At the MS-PBEl level, D03 Mn3Si (-0.5% biaxial strain in the (001) plane) shows a calculated bandgap of 0.00 eV. Measurements on unstrained Mn3Si (Fm-3m) find a band gap of 0 eV (a metal, no gap).

At the optB86b-vdW level, PuSi2 (Cmmm) (remark: doubtful: the average over energy may be far from the value at the Fermi level itself, and can even change the other way) shows a N(E) within ~0.4 eV of EF of 1.665 states/eV per atom.

According to GFN1-xTB (tight binding), Ga4NP2As (Cm) (+1.5% uniaxial strain along [001]) has an E(ε) − E(0) of 1.401 meV/atom and a uniaxial normal stress (compression negative) of 1.477 GPa.

According to HSE06 hybrid DFT, tetragonal MgTiRh4Zn2 (P4/mmm) (+3.6% shear strain between [100] and [001]) has a N(E) within ~0.2 eV of EF of 0.292 states/eV per atom.

According to DFT (PBEsol), tetragonal HfZrPt2Pd4 (P4/mmm) (-1.6% biaxial strain in the (110) plane) (remark: doubtful: the average over energy may be far from the value at the Fermi level itself, and can even change the other way) has a N(E) within ~0.2 eV of EF of 0.227 states/eV per atom.

At the rVV10 level, trigonal NbW3Se7Te (P3m1) (+3% uniaxial strain along [1-100]) shows a N(E) within ~0.4 eV of EF of 0.266 states/eV per atom, an E(ε) − E(0) of 7.043 meV/atom and a uniaxial normal stress (compression negative) of 3.582 GPa.

At the HSE06+D3(BJ) level, TiS2O6 (P-3m1) shows a calculated smallest valence-to-conduction band gap at the same k-point of 3.337 eV and a median optical transition energy of 6.356 eV.

According to SevenNet-0 (machine-learned potential), rhombohedral Mn3HgS2Se2 (R3m) has a volume of 25.5 A^3/atom.